1. rhombohedral HfSSe [No. 160]: r²SCAN+D4 D_calc 6.47 g/cm3, ΔE vs. competing phases 7 meV atom⁻¹
2. hexagonal B4LiNb [No. 191]: r²SCAN D_calc 4.26 g/cm3, ΔE vs. competing phases 34 meV atom⁻¹, electronic density of states at the Fermi level N(EF) 0.09 per eV per atom
3. tetragonal H2TcTi2 [No. 139]: r²SCAN D_calc 6.35 g/cm3, ΔE vs. competing phases 19 meV atom⁻¹, electronic density of states at the Fermi level N(EF) 0.27 per eV per atom
4. monoclinic thallium antimony sulfide [No. 8]: r²SCAN D_calc 6.15 g/cm3, ΔE vs. competing phases 55 meV atom⁻¹, E_coh 2.98 eV per atom; vs measured: TlSbS2 (weissbergite, P-1): density = 6.1 g/cm³ (X-ray)
5. hexagonal Au2Th [No. 191]: PBEsol phonon-limited (1/ρ)(dρ/dT) at T = 300 K 0.34 % per K
6. scheelite-type zirconium germanate: DD-r²SCANH with spin-orbit coupling theoretical band gap 6.68 eV
7. monoclinic BaCs4I6 [No. 12]: r²SCAN+rVV10 D_calc 3.70 g/cm3, ΔE vs. competing phases 73 meV atom⁻¹, E_coh 3.09 eV per atom
8. cubic perovskite CsCdBr3 [Pm-3m]: HSE06 theoretical band gap 1.90 eV; vs measured: CsCdBr3 (P63/mmc): optical gap = 4.1 eV (experimental value quoted from earlier work)